compound	symmetry	case	functional	remark	calculated minimum direct energy gap [eV]	observed
tetragonal WMgSr₂O₆	-	-	PBE	-	3.084	optical gap 3.6 eV (at room temperature, from the onset of optical absorption)
norsethite MgBaC₂O₆	R-3m	starting from the R-3m structure	HSE06@PBE	-	6.258	-
h-ScN	P6₃/mmc	-	HSE06	-	2.313	ScN (rock-salt, Fm-3m): smallest direct gap 2.1 eV
AlIn₂N₃	I-4m2	-	HSE06	-	1.429	-
TiZrO₄	I-4m2	-	GW (G0W0 from PBE)	-	4.059	TiZrO4 (alloy, Pbcn): band gap 3.65 eV (diffuse reflectance at room temperature)
AlScO₃	R32	-	PBEsol	-	4.293	-
CsCl	F-43m	-	GW (G0W0 from PBE)	-	7.505	CsCl (CsCl type, Pm-3m): band gap 8.3 eV (mostly low-temperature values)
Ga₂Te₂ClI	-	2D slab, isotropic in-plane strain of +1.5%	rSCAN	-	2.126	-
AlIn₅P₆	Pm	-1% (001) biaxial strain	HSE06@PBE	-	1.490	-
SnZn₂GeN₄	Pc	-1% (010) biaxial strain	PBE	-	0.724	-
ZnMgO₂	Cmmm	-	HSE06	-	3.782	ZnMgO2 (alloy, P63mc): band gap 4.5 eV (film)
Li₆PBi	P-6m2	-0.75% (0001) biaxial strain	GW (G0W0 from PBE)	-	1.804	-
TiO₂	P3₂21	-	HSE06	-	5.162	TiO2 (anatase, I41/amd): smallest direct gap 3.98 eV (experiment quoted from earlier work)
ScBN₂	P3m1	-	LAK	-	2.946	-
AlB₂N₃	Cm	-1% strain applied along the [001] axis	HSE06@PBE	-	4.577	-
Hf₂LaKO₆	Amm2	-	PBEsol	-	3.707	-
InGa3O6	Cm	at 3 GPa	r2SCAN	-	2.577	In0.5Ga1.5O3 (alloy, monoclinic beta-Ga2O3 type (dominant), C2/m): band gap 4.55 eV (film)
WTiO₅	I4mm	at 9 gigapascals	HSE06	-	2.185	-
Zn₂Mg₂S₃Se	P3m1	+1.6% (0001) biaxial strain	HSE06	-	3.068	-
AlInSe₃	R3c	-	PBE0	doubtful: the step to a band edge, which was taken from another method's bands, may not hold here	1.565	-
Ge₃Si₅	P3m1	under +1.12% shear between [1-100] and [0001]	LDA	-	0.431	-
cubic perovskite PbCsBr₃	-	at 0.5 gigapascals	HSE06	-	2.243	-
ScIn3O6	Cm	-	mBJ	-	3.871	-
Pb3ZrSn2O9	P-3m1	on the lattice of Pb3ZrTi2O9	PBE0	-	4.635	-